Computed values

Fe₂CoAl (P4/nmm, tetragonal)
functional: r2SCAN meta-GGA
bulk modulus K: 164 GPa

Ba₂CuScO₄ (P4/mmm, tetragonal)
functional: r2SCAN meta-GGA
formation energy from the elements: -2.8 eV atom⁻¹

B2 CoGa
functional: r2SCAN meta-GGA
formation energy from the elements: -0.2 eV atom⁻¹
measured: formation enthalpy -71 kJ/mol (B2)

RbVO₃ (rubidium metavanadate) (Pbcm, orthorhombic)
functional: HSE06 hybrid DFT
computed smallest direct band-gap energy E_g,dir: 4.72 eV
computed band gap with SOC: 4.68 eV
measured: band gap 3.1 eV (powder, 295 K, diffuse reflectance)

Sc₂CoAgSn₂ (P3m1, trigonal)
functional: r2SCAN+rVV10
largest atomic magnetic moment: 1.54 μB
magnetization: 0.00 T
magnitude of the spin polarization at the Fermi level: 0.00 %
magnetic energy difference ΔE = E_other − E_FM (lowest-energy other order): -69 meV per magnetic atom

Zn₃BeO₄ (I4̄2m, tetragonal)
functional: G0W0 from r2SCAN (with r2SCAN's spin-orbit coupling added)
computed smallest direct gap from G0W0 with spin-orbit coupling: 3.99 eV
lowest direct bandgap relative to the fundamental bandgap (one-shot GW with spin-orbit interaction): 0.00 eV

Zr₅Al₃N (P6₃/mcm, hexagonal)
functional: r2SCAN meta-GGA
bulk modulus K: 120 GPa

ε1-Cu3Ge (Pmmn), (100) surface
functional: the study of adsorption in HSE06+D4 (starting from r2SCAN's structures)
adsorption energy ΔE_S calculated with HSE06+D4: -0.771 eV

SiO2 (Ibam), (100) surface
functional: r2SCAN meta-GGA
ionization energy: 6.8 eV
measured: SiO2 (amorphous): ionisation energy 9.4 eV

BaAl₄Se₇ (Pmn2₁, orthorhombic)
functional: HSE06 hybrid DFT
computed smallest direct band-gap energy E_g,dir: 3.54 eV
computed band gap with SOC: 3.39 eV

CaGe₃O₄ (P6̄2c, hexagonal)
functional: r2SCAN meta-GGA
atomic volume: 15 A^3/atom

Ca₃AlTi₂Si₃O₁₄F (P1̄, triclinic)
functional: r2SCAN meta-GGA
formation energy from the elements: -3.4 eV atom⁻¹

olivine-type Cd2GeO4 (Pnma)
functional: HSE06 hybrid DFT
computed band gap: 2.8 eV
measured: band gap 3.15 eV (indirect)

TiV2O4 (Fd-3m)
functional: HSE06 hybrid DFT
computed smallest direct band-gap energy E_g,dir: 2.26 eV
density: 4.64 g cm⁻³
E_compound − E_competing phases: -10 meV/atom

LaSnSe₃ (P2₁/c, monoclinic)
functional: r2SCAN+rVV10
computed band gap: 1.4 eV

VBe₄ (I4/mmm, tetragonal)
functional: r2SCAN meta-GGA
formation energy from the elements: 0.0 eV atom⁻¹

ZrRuAs(202̄1) slab (P6̄2m, hexagonal)
functional: r2SCAN meta-GGA
surface formation energy: 1.6 J m⁻²

NaAc3Pt8 (R3m)
functional: r2SCAN meta-GGA
density: 15.40 g cm⁻³
E_compound − E_competing phases: 14 meV/atom
E_coh: 5.76 eV atom⁻¹
density of states at the Fermi energy: 0.71 per eV per atom

Sr₃Al₂P₄ (C2/c, monoclinic)
functional: r2SCAN meta-GGA
bulk modulus K: 56 GPa

Pt₃Au₂ (R3̄m, rhombohedral)
functional: r2SCAN meta-GGA
remark: the magnetic order is undecided
largest atomic magnetic moment: 0.40 μB
magnetization: 0.00 T
magnitude of the spin polarization at the Fermi level: 0.00 %
magnetic energy difference ΔE = E_other − E_FM (lowest-energy other order): -2 meV per magnetic atom

LiRhIn₂(331) slab (Fm3̄m, cubic)
functional: DFT (PBEsol)
remark: perhaps lowered by a distortion
surface formation energy: 1.0 J m⁻²

CdBeS₂ (Pna2₁, orthorhombic)
functional: r2SCAN meta-GGA
high-frequency dielectric constant ε_∞ (r2SCAN): 5.32

Ba₈Sr₈Ca₇SnMo₈O₄₈ (F4̄3m, cubic)
functional: r2SCAN meta-GGA
density: 5.42 g cm⁻³
E_compound − E_competing phases: 44 meV/atom
E_coh: 5.71 eV atom⁻¹
density of states at the Fermi energy: 0.17 per eV per atom

ScPt₂In₂ (Pmmn, orthorhombic)
functional: r2SCAN+rVV10
magnetic moment per atom: 0.0 μB/atom

BiCuO2 (P21/m), (001) surface
functional: r2SCAN+rVV10
ionization energy: 4.4 eV

CuBe₂GaS₄(102) slab (I4̄, tetragonal)
functional: r2SCAN meta-GGA
surface formation energy: 0.6 J m⁻²

Sr₄Al₂O₆(O₂) (P2₁/c, monoclinic)
functional: r2SCAN meta-GGA
magnetic moment per atom: 0.0 μB/atom

hexagonal close-packed zirconium, no spin
functional: r2SCAN+rVV10
formation energy from the elements: 0.0 eV atom⁻¹

ThAu₂In (Fm3̄m, cubic)
functional: DFT (PBEsol)
bulk modulus K: 118 GPa

Cd3In2Se6 (P3m1)
functional: r2SCAN+rVV10
formation energy from the elements: -0.6 eV atom⁻¹

NaPr₂MnTi₂O₉ (P1, triclinic)
functional: r2SCAN+U
bulk modulus K: 161 GPa

HoCuS2 (Pnma), (011) surface
functional: r2SCAN meta-GGA
remark: perhaps lowered by a distortion
surface formation energy: 0.6 J m⁻²